| compound | space group | system | method | remark | result | experiment |
|---|---|---|---|---|---|---|
| CuSiAsS | R3m | - | r2SCAN meta-GGA | - | hole effective mass (harmonic mean over directions) 0.381 m_0 | - |
| Sc4Sb3AsO12 | R3m | - | GGA-PBEsol | - | hole effective mass (harmonic mean over directions) 1.722 m_0; G_VRH 33.21 GPa; modulus of elasticity (Hill average) 88.36 GPa; stiffness matrix element C11 179.9 GPa; stiffness matrix element C12 96.81 GPa; stiffness matrix element C13 46.38 GPa | - |
| ScGeBiTe4 | R3m | - | r2SCAN+rVV10 | - | hole effective mass (harmonic mean over directions) 0.318 m_0 | - |
| SrCuInS3 | P21/m | - | TASK | doubtful | hole effective mass (harmonic mean over directions) 1.466 m_0 | - |
| Pt2SSe2Te | P21 | sheet, 1 layer | r2SCAN+rVV10 | - | hole effective mass (harmonic mean over directions) 0.690 m_0 | - |
| Na5LiBi2O8 | Cmmm | - | GGA-PBEsol | doubtful: it relaxed to a cell whose proportions differ from the given one's by over 8% | hole effective mass (harmonic mean over directions) 2.373 m_0; optical transition energy (median) 4.977 eV; ΔE_mix vs. I4/mmm Li3BiO4 and I4/mmm Na3BiO4 3.498 meV/atom | - |
| SnPt2Se6 | P-31m | two-dimensional structure, number of layers: 1 | r2SCAN meta-GGA | doubtful | hole effective mass (harmonic mean over directions) 0.878 m_0 | - |
| Rb4Mg2IClBr6 | C2/m | - | DFT-LDA | doubtful | hole effective mass (harmonic mean over directions) 0.952 m_0 | - |
| AgAuIn2O4 | P2/m | - | r2SCAN meta-GGA | - | hole effective mass (harmonic mean over directions) 0.534 m_0; ΔE_mix vs. R-3m AgInO2 and R-3m AuInO2 -14.80 meV/atom | - |
| NaLi2WO3F3 | R3 | - | GGA-PBEsol | - | hole effective mass (harmonic mean over directions) 3.960 m_0; G_VRH 31.15 GPa; modulus of elasticity (Hill average) 78.49 GPa; stiffness matrix element C11 105.0 GPa; stiffness matrix element C12 35.51 GPa; stiffness matrix element C13 28.36 GPa | - |
| Rb2YScS4 | P-3m1 | - | r2SCAN+D3(BJ)-ATM | - | hole effective mass (harmonic mean over directions) 0.676 m_0 | - |
| ScAsO3 | R3m | - | GGA-PBEsol | - | hole effective mass (harmonic mean over directions) 1.808 m_0 | - |
| Na4Ag2SbBi | Amm2 | - | BEEF-vdW | - | hole effective mass (harmonic mean over directions) 0.425 m_0 | - |
| Ga6P5Sb | Cm | - | DFT-LDA | - | hole effective mass (harmonic mean over directions) 0.167 m_0 | - |
| Re2SSeTe2 | P-1 | two-dimensional structure, 3 layers thick | r2SCAN+D3(BJ) | doubtful | hole effective mass (harmonic mean over directions) 1.591 m_0 | - |
| InGaNb2O8 | P2 | - | OFR2 | doubtful | hole effective mass (harmonic mean over directions) 2.499 m_0 | - |
| AuCoF6 | P-1 | - | rVV10 | doubtful | hole effective mass (harmonic mean over directions) 3.813 m_0 | - |
| AgCd2AlS4 | I-42m | - | HSE03 | doubtful | hole effective mass (harmonic mean over directions) 1.281 m_0 | - |
| MgZnGeSiAs4 | I-4 | - | MS1 | - | hole effective mass (harmonic mean over directions) 0.213 m_0; ΔE_mix vs. I-4 Zn2GeSiAs4 and I-4 Mg2GeSiAs4 12.90 meV/atom | - |
| SnPtO4 | C2/m | - | optB86b-vdW | - | hole effective mass (harmonic mean over directions) 2.398 m_0 | - |
| Sr4CaS5 | I4/mmm | - | GGA-PBEsol | - | hole effective mass (harmonic mean over directions) 0.500 m_0; G_VRH 35.59 GPa; modulus of elasticity (Hill average) 87.68 GPa; stiffness matrix element C11 99.13 GPa; stiffness matrix element C12 44.94 GPa | - |
| Cs2Rb2ZnBi2 | R-3m | - | DFT-LDA | doubtful: the gap is so narrow that the bands may be inverted | hole effective mass (harmonic mean over directions) 1.159 m_0 | - |
| Li6Be3Si2Ge | Imm2 | - | optB88-vdW | - | hole effective mass (harmonic mean over directions) 0.124 m_0; G_VRH 55.11 GPa; modulus of elasticity (Hill average) 127.4 GPa; ω_max(Γ) of the simulation cell 495.1 cm^-1; Poisson's ratio (Voigt–Reuss–Hill average) 0.156; longitudinal sound speed in the polycrystalline material 7.736 km/s | - |
| Pt3PdS8 | R-3m | - | HLE17 | - | hole effective mass (harmonic mean over directions) 2.018 m_0 | - |
| Y2O3 | C2/m | - | GGA-PBEsol | - | hole effective mass (harmonic mean over directions) 0.876 m_0; G_VRH 51.34 GPa; modulus of elasticity (Hill average) 138.3 GPa; Poisson's ratio (Voigt–Reuss–Hill average) 0.347; longitudinal sound speed in the polycrystalline material 6.230 km/s; S-wave velocity of the polycrystalline material 3.012 km/s | Y2O3 (Ia-3): Young's modulus 175 GPa (298 K), Poisson's ratio 0.298 (293 K), longitudinal speed of sound 6.876 km/s (polycrystal, 99.99% dense, ultrasonic pulse-echo), transverse speed of sound 3.712 km/s (polycrystal, 99.7% dense, ultrasonic); Y2O3 (cubic, Ia-3): shear modulus 66.3 GPa |
| KCl2F | P4/mmm | - | GGA-PBEsol | doubtful | hole effective mass (harmonic mean over directions) 2.066 m_0 | - |
| Cs2PtF4BrCl | I4mm | - | r2SCAN meta-GGA | - | hole effective mass (harmonic mean over directions) 2.009 m_0 | - |
| K2Ir2TeSe3 | Cm | - | r2SCAN meta-GGA | doubtful | hole effective mass (harmonic mean over directions) 0.911 m_0 | - |
| SnGeSe3 | P21/c | two-dimensional structure, number of layers: 1 | rVV10 | - | hole effective mass (harmonic mean over directions) 0.713 m_0 | - |
| CaMg2AsP | Cmmm | - | r2SCAN meta-GGA | doubtful | hole effective mass (harmonic mean over directions) 0.441 m_0 | - |
| rock-salt MgTe | - | - | MS-B86bl | doubtful | hole effective mass (harmonic mean over directions) 0.450 m_0 | - |
| B4P3As | I-42m | - | GFN1-xTB (tight binding) | - | hole effective mass (harmonic mean over directions) 0.227 m_0 | - |